Calculated properties

1. orthorhombic V₄WO₁₃ [Pmm2, orthorhombic]: r²SCAN net moment 0.00 μB/atom
2. rhombohedral GaTeI [R3m, rhombohedral]: r²SCAN net moment 0.00 μB/atom
3. monoclinic Hf₃TeSe₅ [Cm, monoclinic]: r2SCAN+rVV10 net moment 0.00 μB/atom
4. orthorhombic Gd₃Ni₂ [Pnma, orthorhombic]: PBE net moment 0.00 μB/atom; vs measured: Gd3Ni2 (C2/m): net moment = 4.2 μB/atom (at 5 K, by magnetisation, on a polycrystal)
5. NaSrCl3 [R-3]: r2SCAN+rVV10 net moment 0.00 μB/atom
6. tetragonal Th₂NiBi₂F₂ [P4̄m2, tetragonal]: r²SCAN net moment 0.00 μB/atom
7. monoclinic Ag(HF₂)F₂ [C2/m, monoclinic]: r²SCAN net moment 0.00 μB/atom
8. tetragonal HgAl₂S₄ [I4̄, tetragonal]: r2SCAN+rVV10 net moment 0.00 μB/atom
9. tetragonal CuGaGe₂N₄ [I4̄, tetragonal]: r2SCANh net moment 0.00 μB/atom
10. monoclinic Li₃Ni₃TiO₈ [C2/m, monoclinic]: r2SCAN+U net moment 0.20 μB/atom
11. monoclinic NaFe₂VS₄ [Cm, monoclinic]: r2SCAN+rVV10 net moment 0.00 μB/atom
12. monoclinic Rh₂IrSb₃Te₃ [P2₁, monoclinic]: r²SCAN net moment 0.00 μB/atom